First-principles data

| crystal | symmetry | case | experiment | theory | result |
|---|---|---|---|---|---|
| LiH2OCl | Cmcm | - | volume = 11.26 Å³/atom (173 K, diffraction) | WC | volume 10.7 Å³/atom |
| lithium perrhenate | No. 227 | - | - | RPBE | theoretical smallest direct gap 4.129 eV |
| GaAl3As4 | P2/m | +1% biaxial strain in the (100) plane | - | PBE | longest distance from As to its first shell of neighbours 2.726 Å; strain normal to the (100) plane -0.854 % |
| ordered GeS₀.₅Se₀.₅ | - | sheet | - | PBEsol | theoretical band gap 0.99 eV |